Computed values

MgAl2O4 spinel (Fd-3m)
functional: RPBE
calculated minimum direct band gap: 5.05 eV

danburite (CaSi2B2O8)
functional: r2SCAN+D3
formation energy from the elements: -3.02 eV per atom

In2Te3 (Imm2, no. 44)
functional: HSEsol
a-axis lattice constant: 4.354 Å
b lattice parameter: 13.097 Å
c-axis lattice parameter: 6.175 Å

PbAlO(BO3) (Pnma, no. 62)
functional: SCAN
volume: 11.5 Å^3/atom
lab value: volume = 11.33 Å³/atom (diffraction)